DFT results

## cubic double perovskite strontium aluminum niobate, Co_Nb center, substituted fraction x = 1/4
hybrid DFT (HSE06) results
remark: doubtful: it includes the strain energy of another functional's geometry
substitution energy: 9.97 eV

## Nb2Co3Ge [P63/mmc], (10-10) surface, 12.6 Å film
v2-sregTM results
work function: 4.36 eV

## tetragonal TlAlAu₂Ti₂ [#115]
DFT-LDA results
remark: doubtful: it includes the strain energy of another functional's geometry
energy of mixing from TiAuAl and TiAuTl in the F-43m structure: -7.561 meV/atom

## ZnCdHg8S4Se6 [C222]
SevenNet-l3i5+D3(BJ) (machine-learned potential) results
highest zone-centre vibration of the computed cell: 275.7 cm⁻¹
energy of mixing from CdHg4S2Se3 and ZnHg4S2Se3 in the I-4m2 structure: -2.861 meV/atom

## B2 IrSc
DFT (r2SCAN) results
formation energy: -1.12 eV per atom
expt.: formation enthalpy -180 kJ/mol (give or take 0.031, by direct synthesis calorimetry)

## Y7ScO12 [Pm]
mBEEF results
remark: doubtful: it includes the strain energy of another functional's geometry
formation energy: -3.77 eV per atom

## tetragonal Al₂SiSe [#122], (110) slab, film thickness 10.1 Å
MS-PBEl results
ionization energy: 5.20 eV

## scheelite calcium wolframate, Sb_W center, 25% Sb substitution
mTASK results
net spin moment of the cell: 1 μB
largest spin moment on one atom: 0.258 μB

## monoclinic CoRuMg₂Sb₂ [#15], neutral v_Co center, 24-atom host supercell, chemical potentials taken from the elemental phases
hybrid DFT (HSE06) results
remark: doubtful: it includes the strain energy of another functional's geometry
formation energy: -0.60 eV

## tetragonal SnCuPd₂ [#123], Pb_Sn center, substituted fraction x = 1/8
r²SCAN+SOC results
density of states within about 0.4 eV of the Fermi level: 0.400 states/eV per atom

## HfZrGe2 [Pmc21], Pb substituting for Ge (next to 2 Ge, 4 Hf and 3 Zr), 1 in 16
hybrid DFT (HSE06) results
density of states within about 0.4 eV of the Fermi level: 0.239 states/eV per atom

## ZnIn2SSe3 [P1], neutral S vacancy, 35-atom cell, from the pure elements
SOGGA results
remark: doubtful: it includes the strain energy of another functional's geometry
formation energy: 2.11 eV